MACE-MPA-0 (machine-learned potential) gives rhombohedral Ni2Pd2Mn3 in R3m (remark: not the ground state) an energy of formation of 0.05 eV/atom.
PBE gives orthorhombic CoMoB in Pnma (-0.5% biaxial strain parallel to (010)) a lattice constant a of 5.711 Å, a lattice constant b of 3.255 Å, a lattice constant c of 6.574 Å, a density of 9.008 g/cm³, a mean distance to the nearest neighbour of 2.180 Å and a shortest distance from B to its first shell of neighbours of 2.079 Å. Measurements on CoMoB (Pnma) find a = 5.741, b = 3.232, c = 6.634 Å (diffraction, on the paper's own axes).
r2SCAN+rVV10 gives rhombohedral Co8NbTa2Ti in R3m a net moment of 0.92 μB/atom.
PBEsol gives rhombohedral NbTaAgLiO6 in R3 (uniaxially strained by +2% along [1-100]) (remark: doubtful) a mean electron mass of 1.08 m_e.